According to r²SCAN, Mn₂TaSi in Fm3̄m has a V/N of 12 Å3/atom.

According to r²SCAN, SrYAuS₃ in P2₁/m has a V/N of 24 Å3/atom.

At the r²SCAN+rVV10 level, ordered Zr₀.₅Ti₀.₅Se₂ in C2/m shows a V/N of 24 Å3/atom. In the lab, Zr0.5Ti0.5Se2 (P2/m) shows a volume of 23.13 Å³/atom (diffraction).

According to r²SCAN, Ti3Rh4Sn in Pmma has a V/N of 15 Å3/atom.

According to r²SCAN, Sc₂Ag₄Zn₅ in Fmmm has a V/N of 18 Å3/atom.

At the r²SCAN level, Sc₃Au₂Zn₇ in R3̄m shows a V/N of 17 Å3/atom.

At the r²SCAN level, TiMoB₃ in Cmcm shows a V/N of 9 Å3/atom.

According to r²SCAN, Ti₅Ta₅P₆ in Amm2 has a V/N of 15 Å3/atom.